{"compound": "monoclinic Hg3Tl2Te4", "space_group": "C2/c", "method": "BLYP", "remark": "it relaxed far from the starting structure", "a-axis lattice constant [Å]": 14.799, "b-axis length [Å]": 7.474, "unit-cell parameter c [Å]": 19.961, "β [°]": 115.05}
{"compound": "NbAu2", "space_group": "P6/mmm", "method": "PBE", "a-axis lattice constant [Å]": 4.689, "unit-cell parameter c [Å]": 2.764, "experiment": "a = 4.63, c = 2.73 Å (diffraction)"}
{"compound": "monoclinic Zn2MoO7Te", "space_group": "P21", "method": "PBE+D3", "remark": "D3 may have made this false", "a-axis lattice constant [Å]": 5.180, "b-axis length [Å]": 8.493, "unit-cell parameter c [Å]": 7.283, "β [°]": 99.96}
{"compound": "monoclinic V4Ba2Te3O18", "space_group": "C2/c", "method": "PBE", "remark": "it relaxed far from the starting structure", "a-axis lattice constant [Å]": 20.711, "b-axis length [Å]": 5.822, "unit-cell parameter c [Å]": 14.862, "β [°]": 99.54}
{"compound": "L12 Pd3Fe", "method": "rVV10", "a-axis lattice constant [Å]": 3.918, "experiment": "a = 3.851 Å (cP4, L1_2 type)"}
{"compound": "hexagonal iridium trisilicide", "space_group": "P63mc", "method": "rVV10", "a-axis lattice constant [Å]": 4.803, "unit-cell parameter c [Å]": 6.573, "experiment": "a = 4.351, c = 6.622 Å (diffraction)"}
{"compound": "B2 nitinol", "space_group": "Pm-3m", "method": "r2SCAN0", "a-axis lattice constant [Å]": 3.026, "experiment": "a = 3.01 Å (CsCl type)"}
{"compound": "MnP-type rhodium germanide", "method": "B3LYP", "a-axis lattice constant [Å]": 5.702, "b-axis length [Å]": 3.424, "unit-cell parameter c [Å]": 6.468, "experiment": "a = 5.704, b = 3.215, c = 6.504 Å (orthorhombic MnP-type, Pnma setting, single crystal X-ray diffraction, on the paper's own axes)"}
{"compound": "fluorite calcium fluoride", "method": "HSE06", "a-axis lattice constant [Å]": 5.464, "experiment": "a = 5.46 Å (cubic)"}
{"compound": "rock-salt NbC", "space_group": "Fm-3m", "method": "vdW-DF-cx", "a-axis lattice constant [Å]": 4.461, "experiment": "a = 4.47 Å (face centered cubic)"}
{"compound": "CoP", "space_group": "Pnma", "method": "optB86b-vdW", "a-axis lattice constant [Å]": 5.052, "b-axis length [Å]": 3.260, "unit-cell parameter c [Å]": 5.518, "experiment": "a = 5.076, b = 3.281, c = 5.599 Å (diffraction, on the paper's own axes)"}
{"compound": "hexagonal indium nitride", "method": "r2SCAN+rVV10", "a-axis lattice constant [Å]": 3.538, "unit-cell parameter c [Å]": 5.706, "experiment": "a = 3.54, c = 5.704 Å (hexagonal)"}
{"compound": "monoclinic BiBa6B3S12", "space_group": "P21/c", "method": "r2SCAN+D3", "a-axis lattice constant [Å]": 12.906, "b-axis length [Å]": 21.126, "unit-cell parameter c [Å]": 8.374, "β [°]": 101.62}
{"compound": "MgCu2-type Pt2Tm", "method": "optB88-vdW", "a-axis lattice constant [Å]": 7.640, "experiment": "a = 7.556 Å (MgCu2 type (C15))"}
{"compound": "L12 Au3Pd", "method": "r²SCAN", "a-axis lattice constant [Å]": 4.075}
{"compound": "zinc-blende cadmium telluride", "space_group": "F-43m", "method": "PBEsol", "a-axis lattice constant [Å]": 6.491, "experiment": "a = 6.48 Å (zincblende, 300 K)"}
{"compound": "orthorhombic praseodymium scandate", "method": "LAK", "a-axis lattice constant [Å]": 5.850, "b-axis length [Å]": 8.125, "unit-cell parameter c [Å]": 5.659, "experiment": "a = 5.78, b = 8.025, c = 5.608 Å (298 K, diffraction, on the paper's own axes)"}
{"compound": "L21 AlZrNi2", "method": "revPBE+D3", "a-axis lattice constant [Å]": 6.029, "experiment": "a = 6.12 Å"}
{"compound": "hexagonal potassium nonahydridorhenate", "space_group": "P-62m", "method": "HSEsol", "a-axis lattice constant [Å]": 9.430, "unit-cell parameter c [Å]": 5.488, "experiment": "a = 9.61, c = 5.51 Å (single crystal, X-ray diffraction)"}
{"compound": "SrGe2", "space_group": "P-3m1", "method": "r2SCAN+rVV10", "a-axis lattice constant [Å]": 4.110, "unit-cell parameter c [Å]": 5.128, "experiment": "a = 4.104, c = 5.165 Å (experimental value quoted from Evers et al.)"}
{"compound": "monoclinic CeNaP2Se6", "space_group": "P21/c", "method": "revPBE+D3", "a-axis lattice constant [Å]": 11.835, "b-axis length [Å]": 7.529, "unit-cell parameter c [Å]": 11.489, "β [°]": 111.47}
{"compound": "rutile lead dioxide", "method": "PBE+D3", "a-axis lattice constant [Å]": 5.029, "unit-cell parameter c [Å]": 3.439, "experiment": "a = 4.91, c = 3.385 Å (β, rutile)"}
{"compound": "Cr3B4", "space_group": "Immm", "method": "B3LYP", "a-axis lattice constant [Å]": 2.936, "b-axis length [Å]": 3.177, "unit-cell parameter c [Å]": 13.000, "experiment": "a = 2.952, b = 2.986, c = 13.02 Å (diffraction, on the paper's own axes)"}
{"compound": "NdIr2", "space_group": "Fd-3m", "method": "optB88-vdW", "a-axis lattice constant [Å]": 7.694, "experiment": "a = 7.605 Å (C15 Cu2Mg type)"}
{"compound": "tolbachite (copper(II) chloride)", "method": "vdW-DF2", "a-axis lattice constant [Å]": 7.452, "b-axis length [Å]": 3.406, "unit-cell parameter c [Å]": 6.954, "β [°]": 124.14, "experiment": "a = 6.904, b = 3.3, c = 6.824 Å (298 K, powder X-ray diffraction, on the paper's own axes)"}
{"compound": "monoclinic potassium ytterbium tungstate", "method": "r2SCAN+rVV10", "a-axis lattice constant [Å]": 10.549, "b-axis length [Å]": 10.220, "unit-cell parameter c [Å]": 7.455, "β [°]": 130.61}
{"compound": "hexagonal W5B21", "space_group": "P63/m", "method": "LAK", "a-axis lattice constant [Å]": 8.987, "unit-cell parameter c [Å]": 6.398}
{"compound": "Sc5Pb3", "space_group": "P63/mcm", "method": "PBE0", "a-axis lattice constant [Å]": 8.487, "unit-cell parameter c [Å]": 6.178, "experiment": "a = 8.467, c = 6.158 Å (diffraction)"}
{"compound": "hexagonal TaPbSe2", "space_group": "P-6m2", "method": "RPBE", "a-axis lattice constant [Å]": 3.516, "unit-cell parameter c [Å]": 9.622, "experiment": "a = 3.44, c = 9.35 Å (diffraction)"}
{"compound": "cubic Laves phase Ru2La", "method": "revTPSS", "a-axis lattice constant [Å]": 7.622, "experiment": "a = 7.703 Å (cubic Laves phase)"}
{"compound": "marcasite-type osmium diphosphide", "space_group": "Pnnm", "method": "optB88-vdW", "a-axis lattice constant [Å]": 5.140, "b-axis length [Å]": 5.953, "unit-cell parameter c [Å]": 2.968, "experiment": "a = 5.101, b = 5.902, c = 2.918 Å (on the paper's own axes)"}
{"compound": "spinel CdCr2S4", "space_group": "Fd-3m", "method": "optB86b-vdW", "a-axis lattice constant [Å]": 10.240, "experiment": "a = 10.21 Å (spinel)"}